Computed values

At the PW91 level, a (100) film of tungsten molybdenum silicide (WMoSi4) (thickness ≈ 8 Å, indexed as {001} in the underlying tetragonal cell) shows a work function Φ of 4.57 eV.

According to PBEsol, B2 MnNi(110) surface (d_slab = 12.2 Å) has a work function Φ of 4.73 eV.

At the PBEsol level, the (100) surface of yttrium copper germanide (YCu2Ge2) (space group I4/mmm, No. 139) (d_slab = 6.0 Å) shows a mean nearest-neighbour (NN) spacing of 2.506 Å, a slab thickness between the outermost nuclei of 4.456 Å and a min. internuclear distance of 2.356 Å.

At the PET-OMAD-S+D3(BJ) (machine-learned potential) level, Cd4Te3S (space group P-43m, No. 215) shows a highest phonon frequency at q = 0 for the cell used in the calculation of 255.0 1/cm and a formation energy referenced to the F-43m phases of CdS and CdTe of 22.39 meV/atom.

According to PBE+D3(BJ), TaMoS2Te2 (space group P-6m2) has a cell parameter a of 3.369 Å and a c of 12.88 Å.

At the LDA level, Pb2Sn2P2BrCl (space group P2/m, No. 10) shows a computed energy band gap of 0.00 eV.

According to PBEsol, the (100) surface of strontium scandium silicide (SrScSi4) (space group I-4m2, No. 119) (d_slab = 6.3 Å) (remark: doubtful) has a near-Fermi-level density of states (DOS, window half-width ≈ 0.2 eV) of 0.461 states/eV per atom.

According to PBEsol, GeSiO4(010) surface (space group Pc, No. 7) (d_slab = 15.3 Å) has an ionization energy of 6.76 eV.

At the r2SCAN level, Ti5CN4 (space group R-3m, No. 166) shows a near-Fermi-level density of states (DOS, window half-width ≈ 0.4 eV) of 0.378 states/eV per atom.

According to LDA, the (110) surface of CdZnSb4 (space group F222) (4.6 Å film) has an ionization energy of 4.23 eV.

At the PBEsol level, Lu2Si3N4O3 (space group P-421m, No. 113) (remark: doubtful: it includes the strain energy of another functional's geometry) shows a ΔEf of -2.21 eV/atom.

At the r2SCAN level, intermetallic MgYAg(10-10) surface (space group P-62m, No. 189) (d_slab = 13.1 Å) shows a surface energy of 1.23 J m-2.

At the PET-OMat-S (machine-learned potential) level, the (010) surface of orthorhombic NiGe (space group Pnma) (3.4 Å film) shows a surface energy of 1.09 J m-2.

According to MEAM (force field), a neutral Li self-interstitial (Li_{i}) in lithium (space group Fm-3m, No. 225) (36-site supercell, all Δμ = 0 relative to the elemental phases) (remark: doubtful) has a defect formation energy of 0.65 eV.

According to HSE06@PBE, the (11-20) surface of rubidium yttrium sulfide (RbYS2) (space group R-3m, No. 166) (d_slab = 8.2 Å) has a computed energy band gap of 3.61 eV. In the lab, RbYS2 (R-3m) shows a band gap of 4.04 eV (doped, band edge in photoluminescence excitation).

At the PBEsol level, scandium indium gallium nitride (Sc3In2GaN6) (space group C2/m, No. 12) (remark: doubtful: it includes the strain energy of another functional's geometry) shows a formation energy referenced to the P4/mmm phases of ScGaN2 and ScInN2 of 2.977 meV/atom.

According to optB88-vdW, TiSiGe(110) surface (space group F222, No. 22) (d_slab = 6.3 Å) has a work function Φ of 4.71 eV.

According to PBE, θ-alumina(001) surface (d_slab = 11.0 Å) has an ionization energy of 6.56 eV.

According to r2SCAN+rVV10, a neutral Ti-on-Cr antisite in TiCrC2 (space group R-3m) (28-atom cell, from the pure elements) has a defect formation energy of -2.19 eV.

At the PET-OMat-S (machine-learned potential) level, intermetallic TaNb5W6 (space group Cm, No. 8) shows a Voigt–Reuss–Hill shear modulus of 65.27 GPa, a modulus of elasticity (Hill average) of 178.7 GPa, a highest phonon frequency at q = 0 for the cell used in the calculation of 251.6 1/cm and a formation energy referenced to the Amm2 phases of NbW and TaW of 0.035 meV/atom.

At the PBEsol level, the (100) surface of gallium aluminum nitride (GaAlN2) (space group Pmn21, No. 31) (d_slab = 6.3 Å) shows an electron affinity (EA) of 3.61 eV.

According to PBE, neutral In on the Ga site (InGa) (6-fold site) in indium gallium aluminum oxide (InGa2AlO6) (space group Cm, No. 8) (30 atoms per supercell) has a mean outward displacement of first-shell atoms from the defect site of 0.125 Å and a maximum displacement of a host atom from its unrelaxed position of 0.177 Å.

According to LDA, ReW2O9 (space group P-3m1) has a ΔEf of -2.30 eV/atom.

At the LDA level, titanium aluminum nitride (Ti2AlN) (space group P63/mmc, No. 194) (remark: doubtful: it includes the strain energy of another functional's geometry) shows a ΔEf of -1.45 eV/atom.